Simulation summary

Compound & Symmetry & expt. & Functional & V/N [Å^3/atom] \\
\hline
EuIn$_4$ & C2/m & volume 27.29 Å³/atom (diffraction) & DFT (r2SCAN) & 27.8 \\
Ca$_8$La & I4/mmm & - & DFT (r2SCAN) & 42.9 \\
Sc$_5$In$_2$Al & I4/mmm & - & DFT (r2SCAN) & 22.2 \\
Na3Fe2PdO6 & C2/m & - & r2SCAN+U & 10.9 \\
K$_2$RhF$_6$ & P$\bar{3}$m1 & - & DFT (r2SCAN) & 14.5 \\
FrInH4 & I41/amd & - & DFT (r2SCAN) & 21.9 \\
BaIrCu2 & R3m & - & DFT (r2SCAN) & 21.9 \\
boron subarsenide (B$_6$As) & - & - & DFT (r2SCAN) & 9.2 \\